Simulation summary

r²SCAN gives BaNi2As2 (P4/mmm) an energy of formation of -0.67 eV/atom. r²SCAN gives Ag2CdGa2S5 (No. 4) an energy of formation of -0.66 eV/atom. r²SCAN predicts that ScCo2B2C (No. 139) has an energy of formation of -0.42 eV/atom. r²SCAN+rVV10 gives Cs3ZnCl5 (I4/mcm) an energy of formation of -2.11 eV/atom. r²SCAN gives CaBe3O4 (No. 40) an energy of formation of -2.97 eV/atom. r²SCAN predicts that LaAuAl4Ge2 (No. 166) has an energy of formation of -0.55 eV/atom. r²SCAN+rVV10 predicts that Sr2P2O7 (No. 15) has an energy of formation of -3.06 eV/atom. r²SCAN predicts that RhGe (No. 191) (without spin polarization) has an energy of formation of -0.36 eV/atom. Measurements on RhGe (Pnma) find a formation enthalpy of -113.8 kJ/mol (direct synthesis calorimetry). r²SCAN predicts that AcCl3 (P63/m) has an energy of formation of -2.89 eV/atom. r²SCAN gives CsLiSO4 (Pnma) an energy of formation of -2.06 eV/atom. r²SCAN+rVV10 gives Rb2TeF6 (No. 225) an energy of formation of -2.59 eV/atom. r²SCAN+rVV10 gives Cs2Pd6Tl3Pb7 (Pm) an energy of formation of -0.23 eV/atom. r²SCAN predicts that tetragonal NbO(PO4) has an energy of formation of -2.69 eV/atom. r²SCAN gives Ac2OsSiAs (No. 129) an energy of formation of -1.04 eV/atom. r²SCAN gives Tl2Sr3Pb2F12 (No. 8) an energy of formation of -3.18 eV/atom. r²SCAN+rVV10 predicts that CsPd3Bi2 (No. 164) has an energy of formation of -0.36 eV/atom. optB86b-vdW gives TlGaF6 (No. 149) an energy of formation of -2.27 eV/atom. vdW-DF-cx predicts that hexagonal InGaO3 has an energy of formation of -1.82 eV/atom. r²SCAN+rVV10 gives Ba3Sc2O5Cl2 (No. 139) an energy of formation of -3.45 eV/atom. r²SCAN+rVV10 gives α-CdCrO4 an energy of formation of -1.73 eV/atom. PBEsol predicts that ErCuHg2 (F-43m) has an energy of formation of -0.30 eV/atom. r²SCAN gives CsKMg2F6 (No. 123) an energy of formation of -3.53 eV/atom. r²SCAN gives K4Y3Cu3S8 (No. 12) an energy of formation of -1.64 eV/atom. r²SCAN predicts that La3Rh4Cu4 (No. 71) has an energy of formation of -0.37 eV/atom. r²SCAN+rVV10 predicts that Ti5Rh4Pb2 (No. 139) has an energy of formation of -0.52 eV/atom. r²SCAN+rVV10 gives Na3AlTe3 (C2/c) an energy of formation of -0.94 eV/atom. r²SCAN gives Sr3CaSnO6 (No. 167) an energy of formation of -2.81 eV/atom. rev-vdW-DF2 gives 1T-TiSeS an energy of formation of -1.28 eV/atom. r²SCAN+rVV10 gives K2PtF6 (No. 84) an energy of formation of -2.35 eV/atom. Experiment gives K2PtF6 (P-3m1) a formation enthalpy of -2055 kJ/mol (at 298 K, by solution calorimetry). r²SCAN gives ScSF (No. 129) an energy of formation of -3.01 eV/atom. r²SCAN predicts that YZrNi2 (No. 11) has an energy of formation of -0.41 eV/atom. r²SCAN predicts that Ac2SbO2 (No. 64) has an energy of formation of -2.92 eV/atom.